DFT results

We ran MS0 on InAlP$_{2}$ (P-4m2) (at 2 GPa) and found that its mean atomic volume is 22.5 Å³/atom.

We ran PBEsol on KPtO6I (P312) (-0.75% biaxial strain in the (11-20) plane) and found that its mean atomic volume is 15.4 Å³/atom.

We ran r2SCAN on α-potassium bifluoride (I4/mcm) and found that its mean atomic volume is 13.3 Å³/atom. When KHF2 (I4/mcm) is measured, the volume is 13.68 Å³/atom (diffraction).

When TiMoGe$_{4}$ (Cmmm) is calculated with LAK, the mean atomic volume is 15.9 Å³/atom.